Calculated properties

Sn3S2Te4 (P3m1, trigonal), on the lattice of Zr3S2Te4; BEEF-vdW; density of states within about 0.2 eV of the Fermi level: 0.360 states/eV per atom
Mo2Co3Al intermetallic (Cmmm, orthorhombic); DFT (r2SCAN); density of states within about 0.2 eV of the Fermi level: 0.694 states/eV per atom
MoPd4Ag intermetallic (Pmmm, orthorhombic), -1.2% biaxial strain in the (010) plane; optPBE-vdW; density of states within about 0.2 eV of the Fermi level: 0.627 states/eV per atom; energy relative to the unstrained cell: 3.006 meV/atom; mean in-plane stress, positive in tension: -2.591 GPa
B20 MnGe, +2% biaxial strain in the (111) plane; hybrid DFT (HSE06); density of states within about 0.2 eV of the Fermi level: 0.441 states/eV per atom; spin polarisation near the Fermi level: -19.22 %; largest spin moment on one atom: 3.281 μB [observed: unstrained MnGe (B20, P213): ordered moment 1.81 μB (for Mn, neutron powder diffraction)]
Zr2SiC (P63/mmc, hexagonal), -0.5% biaxial strain in the (0001) plane; DFT (r2SCAN); density of states within about 0.2 eV of the Fermi level: 0.350 states/eV per atom; energy relative to the unstrained cell: 0.662 meV/atom; mean in-plane stress, positive in tension: -1.435 GPa
La3Cu2Sn4 (C2/m); vdW-DF3-opt1; density of states within about 0.2 eV of the Fermi level: 0.448 states/eV per atom
FeCoPt5 intermetallic (R3m, rhombohedral), +0.5% uniaxial strain along [0001]; optPBE-vdW; density of states within about 0.2 eV of the Fermi level: 1.016 states/eV per atom; spin polarisation near the Fermi level: -21.23 %; largest spin moment on one atom: 2.893 μB
Mo2AlCo5 intermetallic (Amm2, orthorhombic); hybrid DFT (HSE06); density of states within about 0.2 eV of the Fermi level: 0.363 states/eV per atom; spin polarisation near the Fermi level: 5.68 %; largest spin moment on one atom: 1.961 μB